First-principles data

1. AgSn (P63/mmc): PET-OMAD-S (machine-learned potential) ΔE relative to P3m1 -62.04 meV/atom
2. ordered Bi2S1.5Te1.5, freestanding sheet, +2.4% in-plane biaxial strain: DFT (PBEsol) average nearest-neighbor distance ⟨dNN⟩ 2.862 Å, distance between the outermost atomic planes 7.583 Å, minimum first-shell distance around S 2.714 Å, distance from sulfur to the furthest atom in its first coordination sphere 3.201 Å
3. ordered Hg0.25Zn0.75S (P3m1), +1.5% isotropic strain within the (0001) plane: HSE06@PBE calculated Eg (direct) 1.774 eV
4. Ga3ScAl2N6 (P31m), +1% biaxial strain in the (0001) plane: DFT (PBEsol) strain along the (0001) plane normal -0.769 %
5. Mn3CoNi4 (Cmmm), +1.6% biaxial strain in the (001) plane: DFT (PBE) distance from cobalt to the furthest atom in its first coordination sphere 2.691 Å, strain along the (001) plane normal -1.149 %
6. K2FI (P4/mmm), at a pressure of 1 GPa: HSE06@PBE calculated E_gap 3.48 eV
7. TiMoCN (R3m): DFT (PBE) density ρ 6.988 g/cm3, average nearest-neighbor distance ⟨dNN⟩ 2.128 Å, lattice parameter a 3.042 Å, lattice parameter c 15.10 Å, avg. NN distance at the Mo site (6 neighbors) 2.188 Å
8. In3Al3N5P (P3m1), +1.6% biaxial strain in the (0001) plane: DFT (PBEsol) (remark: doubtful) ΔE vs. the undeformed cell 2.484 meV/atom
9. TiWMo2Se6Te2 (Cm), +1% biaxial strain in the (100) plane, other dimensions held: PBE+D3(BJ) electronic DOS in a window of about ±0.4 eV centered on the Fermi energy 0.363 states/eV per atom, ΔE vs. the undeformed cell 2.071 meV/atom, half-trace of the in-plane stress tensor (compression negative) 1.720 GPa
10. NaBaCePO6 (F-43m): DFT (PBEsol) density ρ 5.669 g/cm3, average nearest-neighbor distance ⟨dNN⟩ 2.006 Å, lattice parameter a 7.941 Å, avg. NN distance at the P site (6 neighbors) 1.741 Å
11. CuMgS2 (C2/m): PET-OMAD-S (machine-learned potential) (remark: without LO-TO splitting) ω_max(Γ) 317 cm⁻¹
12. CdBa2Ca2Pd3O8 (P4/mmm): DFT (PBE) (remark: doubtful: it includes the strain energy of another functional's geometry) heat of formation -1.57 eV/atom
13. NbTi3Si2Ge2 (Pmmm): DFT-LDA electronic DOS in a window of about ±0.2 eV centered on the Fermi energy 0.609 states/eV per atom
14. TiTa8AlC6 (P-6m2), -3% uniaxial strain along [11-20]: DFT (r2SCAN) uniaxial stress σ (positive in tension) -12.31 GPa
15. GeSi2N4 (Pm), +1.12% shear strain between [001] and [010]: DFT (PBE) calculated E_gap 3.90 eV
16. ordered PbS0.2Te0.8 (I4/mmm), -0.75% isotropic strain within the (001) plane: DFT (PBE) directionally averaged hole effective mass (harmonic mean) 0.137 m_0, ΔE vs. the undeformed cell 1.376 meV/atom, half-trace of the in-plane stress tensor (compression negative) -0.864 GPa
17. Ba2Mn2Bi2O (P63/mmc): DFT (r2SCAN) (remark: not the ground state) mean atomic volume 29.2 A^3/atom [experimental value: volume = 28.68 Å³/atom (diffraction)]
18. ordered Sc0.5Al0.5N (P3m1): WC calculated Eg (direct) 3.277 eV
19. ScTa (P4/mmm): DFT (PBEsol) mean atomic volume 19.5 A^3/atom
20. LiZrPt2 (Fm-3m), at a pressure of 6 GPa: PW91 mean atomic volume 16.0 A^3/atom
21. ordered GaAs0.8Sb0.2 (Cm), at the lattice parameters of In5As4Sb: revTPSS calculated E_gap 0.00 eV
22. Ba2RuVO6 (P4/mmm), +2% uniaxial deformation along [110], cell otherwise fixed: MACE-MPA-0 (machine-learned potential) ΔE vs. the undeformed cell 4.082 meV/atom, uniaxial stress σ (positive in tension) 4.826 GPa
23. Cs3YBr6 (Fm-3m), at a pressure of 3 GPa: DFT (r2SCAN) lattice parameter a 11.73 Å, density ρ 3.984 g/cm3, average nearest-neighbor distance ⟨dNN⟩ 3.041 Å, minimum first-shell distance around Cs 3.156 Å, distance from cesium to the furthest atom in its first coordination sphere 4.152 Å, dilatation ΔV/V -13.72 %
24. rock salt LiCl, +1% isotropic strain within the (001) plane: DFT (PBEsol) calculated E_gap 6.25 eV [experimental value: unstrained LiCl (Fm-3m): band gap = 9.4 eV]
25. InAlPAs (Pmm2): DFT (PBE) calculated E_gap 0.89 eV
26. C16 Zr2Rh: PET-OMat-S (machine-learned potential) lowest zone-center optical phonon frequency (negative if imaginary) 73.23 cm⁻¹
27. AlAs: DFT (PBE) (remark: without LO-TO splitting) ω_max(Γ) 346 cm⁻¹ [experimental value: highest zone-centre phonon = 363 cm⁻¹ (zinc blende, Raman)]
28. anti-Ruddlesden-Popper Sr4Sb2O, [100]–[001] shear strain: +6.75%: DFT (PBEsol) average nearest-neighbor distance ⟨dNN⟩ 2.831 Å, minimum first-shell distance around O 2.469 Å, distance from oxygen to the furthest atom in its first coordination sphere 2.470 Å
29. GeSb2Se2Te2, freestanding sheet, -1.5% in-plane biaxial strain: TPSS (remark: doubtful) ionization potential 5.57 eV
30. CuZnO2 (P4/mmm): DFT (PBE) mean atomic volume 9.9 A^3/atom
31. ScGa2BN4 (Pm): DFT (PBE) mean atomic volume 10.7 A^3/atom
32. Ba2HfRuO6 (P4/mmm), -0.8% biaxial strain in the (001) plane: DFT (r2SCAN) (remark: not the ground state) electronic DOS in a window of about ±0.2 eV centered on the Fermi energy 0.175 states/eV per atom, spin polarization near the Fermi level -87.49 %, maximum site-projected spin moment 1.424 Bohr magnetons, half-trace of the in-plane stress tensor (compression negative) -2.504 GPa